Simulation summary

## 4H-SiC (#186), started as P63mc
MEAM (force field) results
cell volume per atom: 10.4 Å³ per atom
experimental value: SiC (R3m): volume 10.36 Å³/atom (diffraction)

## Nb2Ti3MoN6 (#123), on the lattice of HfTi3Nb2N6
rev-vdW-DF2 results
electronic density of states near the Fermi level (within about 0.4 eV): 0.550 states/eV per atom

## rock-salt InN (#225), on the lattice of ScN
vdW-DF2 results
computed E_g: 0.34 eV
experimental value: unstrained InN (phase not stated): band gap 0.7 eV (approximate, revised value)

## MgHgSeTe (#160)
PET-MAD-S 1.6 (machine-learned potential) results
wavenumber of the lowest-lying optical phonon at the Brillouin zone centre (negative if imaginary): 37.94 cm^-1

## Ta2Si3C5 (#156)
LDA results
computed E_g: 0.00 eV

## Sc7InN8 (P2/m), -3.6% uniaxial strain along [001]
PBE results
remark: doubtful: the gap is so narrow that the bands may be inverted
hole effective mass (harmonic mean over directions): 0.387 m_0

## WGeO4 (#52)
r2SCAN results
remark: doubtful
hole effective mass (harmonic mean over directions): 3.513 m_0

## PtHfS2Se2, two-dimensional crystal, +3.2% biaxial strain in its plane
WC results
computed E_g (direct): 1.002 eV

## AuAg2AsS4 (P-42m)
PBEsol results
remark: doubtful
electronic density of states near the Fermi level (within about 0.2 eV): 0.266 states/eV per atom

## ZnBa2N2 (#139)
LDA results
cell volume per atom: 21.2 Å³ per atom
experimental value: volume 22.51 Å³/atom (diffraction)

## Bi2AuAgK4 (#12), +1% biaxial strain in the (100) plane
LDA (VWN) results
computed E_g (direct): 0.933 eV

## RuNi (#221)
r²SCAN+rVV10 results
electronic density of states near the Fermi level (within about 0.2 eV): 1.027 states/eV per atom
mean Fermi velocity ⟨v_F⟩: 4.792 10⁵ m/s
intraband plasma frequency ω_p (isotropic average): 7.904 eV
product of resistivity and electron mean free path, averaged over directions: 4.545 10⁻¹⁶ Ω m²